Computed values

Calculations on CoCuAl (#6) (at 2.5 GPa) with SevenNet-l3i5 (machine-learned potential) yield a volume per atom of 11.9 A^3/atom.
With MACE-MPA-0 (machine-learned potential), we obtain for MnTiO3-II (at 8 GPa) a volume per atom of 10.8 A^3/atom. Experiment gives MnTiO3 (R-3) at ambient pressure a volume of 10.89 Å³/atom (diffraction).
Calculations on In3AlP3As (#39) (uniaxially strained by -0.5% along [010]) with PBEsol yield a volume per atom of 24.5 A^3/atom.
Calculations on Pb3CdTe4 (#74) (-0.8% biaxial strain parallel to (100)) with r2SCAN yield a volume per atom of 32.9 A^3/atom.
Calculations on Co4SiGe3 (R3) with MACE-MPA-0 (machine-learned potential) yield a volume per atom of 12.0 A^3/atom.
Calculations on Pb2SSe (#123) with rev-vdW-DF2 yield a volume per atom of 27.9 A^3/atom.
With PBEsol, we obtain for W2Ta3 (Fmmm) a volume per atom of 16.8 A^3/atom.
With MACE-MPA-0 (machine-learned potential), we obtain for Cu2TlTe2 (#139) (at 3 GPa) a volume per atom of 23.4 A^3/atom.
Calculations on C15 ZrZn2 (Fd-3m) with PBE yield a volume per atom of 16.9 A^3/atom. When ZrZn2 (Fd-3m) is measured, the volume is 16.86 Å³/atom (diffraction).
With MS2, we obtain for rock-salt InN (-1.5% biaxial strain parallel to (001)) a volume per atom of 12.3 A^3/atom. Experiment gives unstrained InN (P63mc) a volume of 15.39 Å³/atom (diffraction).
With PBE, we obtain for VWN2 (#164) a volume per atom of 9.5 A^3/atom.
Calculations on KNaMgF4 (#107) (-2.4% biaxial strain parallel to (001)) with SevenNet-l3i5 (machine-learned potential) yield a volume per atom of 13.9 A^3/atom.
With LDA, we obtain for Cu3Au-type HfRh3 a volume per atom of 14.4 A^3/atom. When it is measured, the volume is 14.96 Å³/atom (diffraction).
Calculations on TiMn3P4O16 (Pm) with PBE+U yield a volume per atom of 12.5 A^3/atom.
With PBEsol, we obtain for B2 TiFe (+2.4% biaxial strain parallel to (001)) a volume per atom of 12.9 A^3/atom. Experiment gives unstrained TiFe (Pm-3m) a volume of 13.18 Å³/atom (diffraction).
Calculations on Be (#194) (+0.8% biaxial strain parallel to (0001)) with PET-OMAD-S (machine-learned potential) yield a volume per atom of 7.9 A^3/atom. Experiment gives unstrained Be (P63/mmc) a volume of 8.11 Å³/atom (diffraction).